DFT results

At the LDA level, hcp Sc shows a unit-cell parameter a of 3.231 angstrom and a cell parameter along the c axis of 4.984 angstrom. In the lab, it shows a = 3.31, c = 5.25 Å (hcp (A3)).
According to HSEsol, monoclinic CuO (C2/c, no. 15) has a unit-cell parameter a of 4.291 angstrom, a lattice constant b of 3.805 angstrom, a cell parameter along the c axis of 5.104 angstrom and a lattice angle β of 94.28 degrees. In the lab, CuO (C2/c) shows a = 4.695, b = 3.418, c = 5.133 Å (monoclinic (tenorite), 300 K, powder X-ray diffraction, on the paper's own axes).
According to PBEsol, tetragonal Pb2MnO4 (P-421c, no. 114) has a unit-cell parameter a of 12.758 angstrom and a cell parameter along the c axis of 5.122 angstrom. Experiment gives it a = 12.773, c = 5.142 Å (diffraction).
According to r2SCAN+D3, L12 YPt3 (Pm-3m, no. 221) has a unit-cell parameter a of 4.075 angstrom. Experimentally, it has a = 4.075 Å (ordered Cu3Au type).
According to RPBE, ferroelectric LiNbO3 (R3c) has a unit-cell parameter a of 5.252 angstrom and a cell parameter along the c axis of 14.186 angstrom. Measurements on LiNbO3 (R3c) find a = 5.147, c = 13.862 Å (hexagonal).
According to HSE06+D3, hexagonal YInO3 (P63cm, no. 185) has a unit-cell parameter a of 6.229 angstrom and a cell parameter along the c axis of 12.175 angstrom. Experimentally, YInO3 (P63cm) has a = 6.273, c = 12.256 Å (powder X-ray diffraction).
According to rVV10, hexagonal VSi2 has a unit-cell parameter a of 4.576 angstrom and a cell parameter along the c axis of 6.382 angstrom. In the lab, it shows a = 4.572, c = 6.373 Å (C40).
According to PBE+D3, cubic perovskite BaSnO3 has a unit-cell parameter a of 4.149 angstrom. In experiments on BaSnO3 (Pm-3m), a = 4.117 Å (cubic).